DFT results

DFT-PBE run on Sc₂YLuO₆ (space group Pm, #6) finished: density = 5.525 g/cm³, lattice constant b = 3.532 Å, β of the conventional cell = 108.1 °, mean distance from the Sc site to its 7 nearest neighbours = 2.485 Å
DFT-PBE run on face-centered cubic Pd finished: density of states within about 0.2 eV of the Fermi level = 2.115 states/eV per atom, mean Fermi velocity = 2.982 10⁵ m/s, shear modulus (Hill average) = 48.83 GPa, Young's modulus (Hill average) = 133.6 GPa, elastic constant C11 = 203.9 GPa, elastic constant C12 = 150.3 GPa; vs expt.: shear modulus 43 GPa (polycrystal, coarse-grained, fully dense), Young's modulus 121 GPa (fcc, 293 K, dynamic), C11 227 GPa (fcc, 300 K), C12 176.1 GPa (0 K, low-temperature limit)
DFT (LDA) run on MgAg₂SiSe₄ (space group I4̄, #82) (remark: doubtful) finished: hole mass (harmonic mean over directions) = 0.961 m_e
DFT-PBE run on ZrWO5 (space group I4mm) finished: energy of formation = -2.55 eV/atom